Simulation summary

Q: What does HSE06+D3 give for hexagonal ordered BCl1.5I1.5 (P-6) (at a pressure of 1 GPa)?
A: The a is 6.758 Å, the lattice constant c is 6.629 Å, the theoretical density is 3.222 g/cc, the mean NN distance is 1.917 Å, the shortest Cl–X distance (X in the first shell) is 1.733 Å and the maximum first-shell Cl–neighbour separation r_max is 1.733 Å.

Task: estimate the r²SCAN result for tetragonal VNi (P4/mmm).
Answer: a 2.498 Å, lattice constant c 3.709 Å, theoretical density 7.863 g/cc and mean NN distance 2.498 Å

Q: What does HSE06 give for rhombohedral K2InBiCl6 (R3)?
A: The a is 7.727 Å, the lattice constant c is 20.26 Å, the theoretical density is 2.923 g/cc and the mean NN distance is 2.850 Å.

Task: estimate the r²SCAN result for tetragonal Pd8Te (I4/mmm) (uniaxial strain ∥ [110]: +0.75%).
Answer: a 8.336 Å, lattice constant c 4.051 Å, theoretical density 11.55 g/cc, mean NN distance 2.765 Å, shortest Pd–X distance (X in the first shell) 2.760 Å and maximum first-shell Pd–neighbour separation r_max 2.851 Å

Task: estimate the r²SCAN result for cubic Ba2ScAuS6 (Fm-3m).
Answer: a 9.856 Å, theoretical density 4.918 g/cc and mean NN distance 2.640 Å

Task: estimate the r²SCAN result for orthorhombic Bi5As4Te (Immm).
Answer: a 4.171 Å, cell parameter along the b axis 6.070 Å, lattice constant c 22.41 Å, theoretical density 8.618 g/cc and mean NN distance 2.937 Å

Task: estimate the PBEsol result for tetragonal FePt2Zn (P4/mmm).
Answer: a 2.769 Å, lattice constant c 7.156 Å, theoretical density 15.48 g/cc, mean NN distance 2.644 Å, shortest Zn–X distance (X in the first shell) 2.669 Å and maximum first-shell Zn–neighbour separation r_max 2.769 Å

Task: estimate the PBEsol result for 413 MAX phase Ti4AlN3.
Answer: a 2.965 Å, lattice constant c 23.25 Å, theoretical density 4.885 g/cc, mean NN distance 2.165 Å, shortest N–X distance (X in the first shell) 2.050 Å and maximum first-shell N–neighbour separation r_max 2.119 Å
Experiment gives it a = 2.988, c = 23.372 Å (Rietveld refinement of neutron and X-ray powder diffraction) and a density of 4.76 g/cm³.